CsCl-type FeV, ε_biax = -0.5% in the (001) plane / revPBE / volume: 12.3 A^3/atom; vs measured: unstrained FeV (Pm-3m): volume = 12.32 Å³/atom (diffraction)
hexagonal tantalum diboride in P6_3/mmc, No. 194 / SevenNet-0 (machine-learned potential) / volume: 9.9 A^3/atom; vs measured: TaB2 (P6/mmm): volume = 8.90 Å³/atom (diffraction)
monoclinic ordered Hf0.25Ti0.75Si in Pm, No. 6, ε_biax = -1.2% in the (001) plane / PET-OMat-S (machine-learned potential) / volume: 15.3 A^3/atom
orthorhombic ordered MoS0.5Te1.5 in Imm2, No. 44, ε_biax = +0.5% in the (010) plane / r2SCAN+rVV10 / volume: 24.3 A^3/atom
rhombohedral ZrMnO3 in R-3, No. 148 / rigid-ion Morse (force field) / volume: 12.7 A^3/atom
rhombohedral SnGeSeTe in R3m, No. 160 / optB88-vdW / volume: 29.7 A^3/atom
HfZrO4 in R-3m / PBEsol / volume: 10.7 A^3/atom
Sn2CGe in Pmm2 / rev-vdW-DF2 (remark: doubtful: it relaxed to a cell whose proportions differ from the given one's by over 8%) / volume: 21.9 A^3/atom
rhombohedral WZr4C5 in R-3m, No. 166, under uniaxial strain of -3% in the [0001] direction / PBEsol / volume: 12.0 A^3/atom
In3Al4P3As4 in R3m, at 1.5 GPa / PET-OMAD-S+D3(BJ) (machine-learned potential) / volume: 22.8 A^3/atom
cubic tetramanganese nitride in Pm-3m, No. 221, ε_biax = +1.2% in the (111) plane / PET-OMat-S (machine-learned potential) / volume: 10.7 A^3/atom; vs measured: unstrained Mn4N (Pm-3m): volume = 11.57 Å³/atom (diffraction)
tetragonal ordered Zn0.25Cd0.75Se in I-42m, No. 121, under uniaxial strain of -2.4% in the [110] direction / LDA / volume: 22.6 A^3/atom